With DFT (PBEsol), we obtain for L12 Au3Pd (#221) a volume of 16.3 Å³ per atom.
Calculations on wurtzite BeO (at p = 3 GPa) with GW (G0W0 from PBE) yield a theoretical band gap of 10.54 eV. In experiments on BeO (wurtzite, P63mc) at ambient pressure, the band gap is 10.6 eV.
Calculations on indium phosphide (InP) (-0.75% axial strain in the [001] direction) with HSE06 hybrid DFT yield a theoretical smallest direct gap of 1.263 eV. As measured, unstrained InP (zincblende, F-43m) has a band gap of 1.34 eV (300 K, direct).
Calculations on AuIn2 (Fm-3m) with PET-OMAD-S (machine-learned potential) yield a longitudinal speed of sound in a polycrystal of 2.946 km/s, a transverse speed of sound in a polycrystal of 1.226 km/s and an elastic Debye temperature of 144.6 K. Measurements on it find a Debye temperature of 187 K (CaF2 type, calorimetric, from 1.4-4.2 K heat capacity, low-temperature calorimetry).
Calculations on D022 TiAl3 (I4/mmm) with DFT (PBEsol) yield a volume of 15.6 Å³ per atom.
With PW91, we obtain for orthorhombic NbWAl6 intermetallic (#65) a density of states within about 0.2 eV of the Fermi level of 0.377 states/eV per atom.
Calculations on hcp Os with MACE-MPA-0 (machine-learned potential) yield a shear modulus (Hill average) of 295.7 GPa, a Young's modulus (Hill average) of 722.3 GPa, an elastic constant C11 of 851.2 GPa, an elastic constant C12 of 223.8 GPa, an elastic constant C13 of 209.6 GPa and an elastic constant C33 of 897.8 GPa. When Os (P63/mmc) is measured, the shear modulus is 275.2 GPa (single crystal, Hill average of measured single-crystal constants), the Young's modulus is 620 GPa (hexagonal, 298 K), the C11 is 749.5 GPa (single crystal, 300 K), the C12 is 229.9 GPa (single crystal, 300 K), the C13 is 217.8 GPa (single crystal, 300 K) and the C33 is 819.9 GPa (single crystal, 300 K).
Calculations on 2H-SZn (+1.6% (0001) biaxial strain) with DFT (PBE) yield a volume of 20.7 Å³ per atom. Experimentally, unstrained SZn (P63mc) has a volume of 19.81 Å³/atom (diffraction).
With r2SCAN meta-GGA, we obtain for hexagonal LiAg intermetallic (#187) (fixed LiPt cell) (remark: doubtful) a resistivity from phonons at 300 K (in the basal plane) of 5.245 μΩ cm, an electron-phonon coupling constant λ of 0.333 and an electrons' mean free path at 300 K of 15.62 nm.
With r2SCAN meta-GGA, we obtain for hexagonal lanthanum gold germanide (LaAuGe) (#186) (+0.75% (0001) biaxial strain) an energy relative to the unstrained cell of 1.198 meV/atom and a mean in-plane stress, positive in tension of 1.245 GPa.
Calculations on cubic BAs (F-43m) with r2SCAN meta-GGA yield a hole mass (harmonic mean over directions) of 0.220 m_e.
Calculations on ZnTe (F-43m) (+1% biaxial strain in the (111) plane) with HSE06@PBE yield a theoretical band gap of 2.06 eV. Experiment gives unstrained ZnTe (zinc blende, F-43m) a band gap of 2.25 eV.
Calculations on hexagonal potassium tin phosphide (KSnP) (#186) with PET-OMAD-S+D3(BJ) (machine-learned potential) (remark: doubtful) yield a mean lattice thermal conductivity at 300 K of 3.430 W/(m K), a lattice thermal conductivity across the c axis at 300 K of 3.846 W/(m K), a lattice thermal conductivity along the c axis at 300 K of 2.599 W/(m K) and a mean lattice thermal conductivity at 300 K with a single isotope of each element of 3.510 W/(m K).
With DFT (PBEsol), we obtain for γ-AlTi (at p = 10 GPa) a density of states within about 0.2 eV of the Fermi level of 0.858 states/eV per atom, a mean Fermi velocity of 3.876 10⁵ m/s, a Drude plasma energy (mean over directions) of 5.213 eV, a Drude plasma energy (in the basal plane) of 5.383 eV, a Drude plasma energy (along c) of 4.856 eV and a resistivity times mean free path, ρλ (mean over directions) of 8.056 10⁻¹⁶ Ω m².
Calculations on B2 RuSc (#221) (+1% biaxial (001) strain at constant perpendicular cell length) with DFT-LDA yield a density of states within about 0.2 eV of the Fermi level of 0.890 states/eV per atom, a mean Fermi velocity of 5.345 10⁵ m/s, a Drude plasma energy (mean over directions) of 7.552 eV, a Drude plasma energy (in the basal plane) of 7.529 eV, a Drude plasma energy (along c) of 7.599 eV and a resistivity times mean free path, ρλ (mean over directions) of 6.238 10⁻¹⁶ Ω m².
Calculations on Cd3Se2Te (P-3m1) with DFT-LDA yield a density of states within about 0.2 eV of the Fermi level of 0.275 states/eV per atom.
Calculations on aluminum nitride (AlN) (at p = 3 GPa) with MEAM (force field) yield a volume of 10.3 Å³ per atom. When AlN (P63mc) at ambient pressure is measured, the volume is 10.43 Å³/atom (diffraction).
Calculations on trigonal C2SiZr (#156) with DFT (PBEsol) yield a bulk modulus of 165 GPa.
With DFT (PBEsol), we obtain for rocksalt AsSn a lattice constant a of 5.712 Å, a density of 6.900 g/cm³ and a mean distance to the nearest neighbour of 2.856 Å. As measured, it has a = 5.692 Å (cubic).
With DFT (PBEsol), we obtain for moissanite-6H (CSi) (remark: without LO-TO splitting) a highest zone-center phonon frequency of 931 cm⁻¹. In experiments on CSi (3C (zinc blende), F-43m), the highest zone-centre phonon is 797.5 cm⁻¹ (292 K, FTIR reflectance).
Calculations on Mo2ZrCN2 (P3m1) with r2SCAN meta-GGA yield a volume of 10.9 Å³ per atom.
With DFT (PBEsol), we obtain for MgSc (R-3m) a lattice constant a of 5.035 Å, a lattice constant c of 6.180 Å, a density of 2.542 g/cm³, a mean distance to the nearest neighbour of 3.084 Å and a mean distance from Sc to its 8 nearest neighbours of 3.086 Å.
With r²SCAN+rVV10, we obtain for cubic PtCu3 intermetallic (#221) (at p = 3 GPa) (remark: doubtful) a density of states within about 0.2 eV of the Fermi level of 0.423 states/eV per atom and a mean Fermi velocity of 5.593 10⁵ m/s.
Calculations on tetragonal lanthanum iridium silicide (LaIrSi3) (#107) (-1% (001) biaxial strain) with PET-OMat-S (machine-learned potential) yield a volume of 18.0 Å³ per atom. When unstrained LaIrSi3 (I4mm) is measured, the volume is 18.04 Å³/atom (diffraction).